Computed values

Na2GaAlO4 (sodium gallium aluminum oxide) in Pc, neutral Al antisite on the Ga site, calculated in a cell of 32 atoms by PBEsol+D3 => theoretical largest eigenvalue gap in the neighborhood of the Fermi level 3.381 eV, theoretical energy of the lowest unoccupied state relative to the highest occupied state 3.381 eV
MoSSe in P-6m2, neutral Se vacancy, 24-atom cell by PBE0 => theoretical largest eigenvalue gap in the neighborhood of the Fermi level 1.503 eV, theoretical energy of the lowest unoccupied state relative to the highest occupied state 1.503 eV; vs measured: MoSSe (P3m1): optical gap 1.78 eV (film, 1 layer, 0 K, photoluminescence of the neutral exciton)
zinc-blende InP in F-43m, neutral P vacancy, 32-atom cell by LDA => theoretical largest eigenvalue gap in the neighborhood of the Fermi level 0.722 eV, theoretical energy of the lowest unoccupied state relative to the highest occupied state 0.000 eV; vs measured: undoped InP (zinc blende, F-43m): band gap 1.34 eV (300 K)
ScAl3O6 in P-3m1, Sn substituting for Al (6-fold site), 16.7% Sn by PBE => theoretical largest eigenvalue gap in the neighborhood of the Fermi level 1.723 eV, theoretical energy of the lowest unoccupied state relative to the highest occupied state 0.000 eV
Sn3S4Se2 in P-3m1 by rev-vdW-DF2 => theoretical largest eigenvalue gap in the neighborhood of the Fermi level 0.457 eV, theoretical energy of the lowest unoccupied state relative to the highest occupied state 0.457 eV
Al2S3 (aluminium sulphide) in Cc, neutral S vacancy defect (site 1 of 3), calculated in a cell of 30 atoms by r2SCAN+D3(BJ)-ATM => theoretical largest eigenvalue gap in the neighborhood of the Fermi level 3.217 eV, theoretical energy of the lowest unoccupied state relative to the highest occupied state 3.217 eV; vs measured: undoped Al2S3 (wurtzite): band gap 4.1 eV (298 K)
Ge3 N8 Si2 Sn1 in Pm by r2SCAN+D3(BJ)-ATM => theoretical largest eigenvalue gap in the neighborhood of the Fermi level 2.791 eV, theoretical energy of the lowest unoccupied state relative to the highest occupied state 2.791 eV
rock-salt lead(II) telluride by LDA => theoretical largest eigenvalue gap in the neighborhood of the Fermi level 0.604 eV, theoretical energy of the lowest unoccupied state relative to the highest occupied state 0.604 eV; vs measured: band gap 0.3 eV (298 K)
InGaAl2P4 (indium gallium aluminum phosphide) in P-4m2 by LDA (VWN) => theoretical largest eigenvalue gap in the neighborhood of the Fermi level 1.428 eV, theoretical energy of the lowest unoccupied state relative to the highest occupied state 1.428 eV
BiIn3O6 (bismuth indium oxide) in R3, substitutional Mo impurity at the In site (site 1 of 3), substitution level 1/9 by PBE (remark: doubtful: the moment doesn't fit the electron count, so bands are partly filled on this k-mesh) => theoretical largest eigenvalue gap in the neighborhood of the Fermi level 1.020 eV, theoretical energy of the lowest unoccupied state relative to the highest occupied state 0.000 eV
Rb2PbCl6 in Fm-3m by LDA => theoretical largest eigenvalue gap in the neighborhood of the Fermi level 2.986 eV, theoretical energy of the lowest unoccupied state relative to the highest occupied state 1.102 eV
As4 S3 Se3, neutral Se vacancy defect (site 3 of 3) in a sheet, calculated in a cell of 30 atoms by HSE06 => theoretical largest eigenvalue gap in the neighborhood of the Fermi level 1.614 eV, theoretical energy of the lowest unoccupied state relative to the highest occupied state 1.614 eV
CuPt-type InGaP2 by PBEsol => theoretical largest eigenvalue gap in the neighborhood of the Fermi level 0.660 eV, theoretical energy of the lowest unoccupied state relative to the highest occupied state 0.660 eV; vs measured: band gap 1.8 eV (spontaneously ordered sample, approximate value)
Ge2STe in Cm by PBE => theoretical largest eigenvalue gap in the neighborhood of the Fermi level 0.355 eV, theoretical energy of the lowest unoccupied state relative to the highest occupied state 0.355 eV
CrMnO4 in P21/m, N substituting for O (next to 2 Cr and 1 Mn), 12.5% N by r2SCAN => theoretical largest eigenvalue gap in the neighborhood of the Fermi level 0.560 eV, theoretical energy of the lowest unoccupied state relative to the highest occupied state 0.000 eV
Na2Zn2O3 (sodium zinc oxide) in P21/c, neutral O vacancy defect (6-fold site), calculated in a cell of 28 atoms by PBEsol => theoretical largest eigenvalue gap in the neighborhood of the Fermi level 1.569 eV, theoretical energy of the lowest unoccupied state relative to the highest occupied state 1.569 eV
InGaSe2 (indium gallium selenide), substitutional Hg impurity at the In site in a sheet, substitution level 1/8 by PBEsol+D3 => theoretical largest eigenvalue gap in the neighborhood of the Fermi level 1.620 eV, theoretical energy of the lowest unoccupied state relative to the highest occupied state 0.000 eV
Cd2HgF6 (cadmium mercury fluoride) in P-3m1 by r2SCAN => theoretical largest eigenvalue gap in the neighborhood of the Fermi level 2.493 eV, theoretical energy of the lowest unoccupied state relative to the highest occupied state 2.493 eV
Pb2 S1 Te1 in R-3m by PBEsol => theoretical largest eigenvalue gap in the neighborhood of the Fermi level 0.412 eV, theoretical energy of the lowest unoccupied state relative to the highest occupied state 0.412 eV
In2GaP3 (indium gallium phosphide) in P3m1, substitutional Zn impurity at the In site (site 2 of 2), substitution level 1/8 by PBE+D3 => theoretical largest eigenvalue gap in the neighborhood of the Fermi level 0.552 eV, theoretical energy of the lowest unoccupied state relative to the highest occupied state 0.000 eV
PtS2 (platinum(IV) sulfide), substitutional Al impurity at the Pt site in a sheet, 8.33% Al doping by PBEsol => theoretical largest eigenvalue gap in the neighborhood of the Fermi level 1.684 eV, theoretical energy of the lowest unoccupied state relative to the highest occupied state 0.000 eV
MgCr2O4 (magnesium chromite) in I41/amd, substitutional Li impurity at the Mg site, substitution level 1/4 by TPSS => theoretical largest eigenvalue gap in the neighborhood of the Fermi level 1.823 eV, theoretical energy of the lowest unoccupied state relative to the highest occupied state 0.000 eV; vs measured: MgCr2O4 (Fd-3m): band gap 3.1 eV (nanostructure)
Ge1 O8 Si2 Sn1 in Cmmm by PBEsol+D3(BJ) => theoretical largest eigenvalue gap in the neighborhood of the Fermi level 2.151 eV, theoretical energy of the lowest unoccupied state relative to the highest occupied state 2.151 eV
3C-carborundum in F-43m, substitutional B impurity at the Si site, substitution level 1/27 by PBE => theoretical largest eigenvalue gap in the neighborhood of the Fermi level 1.335 eV, theoretical energy of the lowest unoccupied state relative to the highest occupied state 0.000 eV; vs measured: undoped SiC (β (cubic, 3C), F-43m): band gap 2.3 eV
Ga2Al2GeO8 in C2/m by PBEsol => theoretical largest eigenvalue gap in the neighborhood of the Fermi level 2.974 eV, theoretical energy of the lowest unoccupied state relative to the highest occupied state 2.974 eV
Sc3Al2N5 in R-3m, Sn substituting for Al, 1 in 8 by PBE => theoretical largest eigenvalue gap in the neighborhood of the Fermi level 0.566 eV, theoretical energy of the lowest unoccupied state relative to the highest occupied state 0.000 eV
Cr2S3 in R-3, neutral Cr vacancy (site 2 of 3), 30-atom cell by SCAN (remark: doubtful: the moment doesn't fit the electron count, so bands are partly filled on this k-mesh) => theoretical largest eigenvalue gap in the neighborhood of the Fermi level 0.650 eV, theoretical energy of the lowest unoccupied state relative to the highest occupied state 0.000 eV; vs measured: undoped Cr2S3 (R-3): band gap 0.98 eV (powder, UV-Vis absorption)
Ge3Si3N8 in P-6 by HSE06+D3(BJ) => theoretical largest eigenvalue gap in the neighborhood of the Fermi level 4.837 eV, theoretical energy of the lowest unoccupied state relative to the highest occupied state 4.837 eV
stishovite (silicon dioxide) in P42/mnm, +1% biaxial strain in the (001) plane by PBE+D3(BJ) => theoretical largest eigenvalue gap in the neighborhood of the Fermi level 5.014 eV, theoretical energy of the lowest unoccupied state relative to the highest occupied state 5.014 eV; vs measured: unstrained SiO2 (P42/mnm): optical gap 8.75 eV (single crystal, 290 K, optical absorption threshold)
Al2 B2 Ga1 N5 in R3m, substitutional Si impurity at the Ga site, substitution level 1/4 by r2SCAN => theoretical largest eigenvalue gap in the neighborhood of the Fermi level 2.964 eV, theoretical energy of the lowest unoccupied state relative to the highest occupied state 0.000 eV
zinc-blende SiGe, substitutional Sb impurity at the Si site, substitution level 1/16 by PW91 => theoretical largest eigenvalue gap in the neighborhood of the Fermi level 0.633 eV, theoretical energy of the lowest unoccupied state relative to the highest occupied state 0.000 eV; vs measured: Si0.5Ge0.5 (alloy, amorphous): optical gap 1.43 eV (film, hydrogenated a-Si,Ge:H, about 50 at.% Ge, magnetron sputtered, Tauc plot)
Ge2 Sb1 Sc1 Te5 in P3m1 by rev-vdW-DF2 => theoretical largest eigenvalue gap in the neighborhood of the Fermi level 0.410 eV, theoretical energy of the lowest unoccupied state relative to the highest occupied state 0.410 eV